Simulation summary

PET-MAD-S 1.6 (machine-learned potential) predicts that LaPdGa$_{2}$ (space group #63) has a bulk elastic modulus of 71 GPa.
MACE-MPA-0 (machine-learned potential) gives Ru$_{2}$NiSi$_{2}$ (space group #107) a bulk elastic modulus of 251 GPa.
SevenNet-l3i5 (machine-learned potential) gives Ba$_{2}$GaO$_{4}$ (space group #139) a bulk elastic modulus of 77 GPa.
DFT (PBEsol) gives V$_{6}$PtAl (space group #200) a bulk elastic modulus of 209 GPa.
SevenNet-l3i5 (machine-learned potential) predicts that Sr3Sc2O5Te (space group P4/mmm) has a bulk elastic modulus of 80 GPa.
HSE06 hybrid DFT predicts that FeRh$_{2}$Al$_{3}$ (space group #123) has a bulk elastic modulus of 211 GPa.
PET-OMat-S (machine-learned potential) gives Ru$_{6}$Ga$_{5}$Sn (space group #65) a bulk elastic modulus of 191 GPa.
PET-OMAD-S (machine-learned potential) gives Hf$_{6}$GaSi (space group #187) a bulk elastic modulus of 115 GPa.
SevenNet-l3i5 (machine-learned potential) gives PdGe$_{3}$P$_{4}$ (space group #121) a bulk elastic modulus of 79 GPa.
rigid-ion Morse (force field) gives rock-salt strontium oxide (space group #225) a bulk elastic modulus of 76 GPa. Experiment gives it a bulk modulus of 91 GPa (powder, high-pressure X-ray diffraction).
r2SCAN meta-GGA predicts that neptunium (space group #129) has a bulk elastic modulus of 198 GPa. Experiment gives Np (α, Pnma) a bulk modulus of 118 GPa (298 K, high-pressure X-ray diffraction).
DFT (PBEsol) gives Co2Sn3Pb (space group Fmm2) a bulk elastic modulus of 109 GPa.
SevenNet-0 (machine-learned potential) predicts that MgNiPtIn (space group #123) has a bulk elastic modulus of 127 GPa.
r2SCAN meta-GGA gives Nb$_{5}$Ni$_{2}$ (space group #139) a bulk elastic modulus of 188 GPa.
PET-OMAD-S (machine-learned potential) gives Mg4In4Al (space group Cm) a bulk elastic modulus of 44 GPa.
DFT (PBEsol) predicts that H$_{4}$MnBi$_{3}$NS$_{6}$ (space group #146) has a bulk elastic modulus of 28 GPa.
r2SCAN meta-GGA predicts that MgZnLa$_{2}$Sn$_{2}$ (space group #71) has a bulk elastic modulus of 55 GPa.
r2SCAN meta-GGA gives VW (space group #65) a bulk elastic modulus of 256 GPa.
MACE-MPA-0 (machine-learned potential) predicts that Ni$_{2}$PdCuSn$_{4}$ (space group #164) has a bulk elastic modulus of 90 GPa.
SevenNet-l3i5 (machine-learned potential) predicts that Ti$_{7}$Nb$_{6}$ (space group #166) has a bulk elastic modulus of 116 GPa.
MACE-MPA-0 (machine-learned potential) predicts that MgMn2B2 (space group I4/mmm) has a bulk elastic modulus of 139 GPa.
DFT (PBEsol) gives PtSbSe (space group #31) a bulk elastic modulus of 114 GPa.
r2SCAN meta-GGA predicts that Mg$_{5}$Ag$_{6}$Cd (space group #71) has a bulk elastic modulus of 74 GPa.
DFT (PBEsol) predicts that FePd$_{3}$Ni$_{2}$ (space group #65) has a bulk elastic modulus of 206 GPa.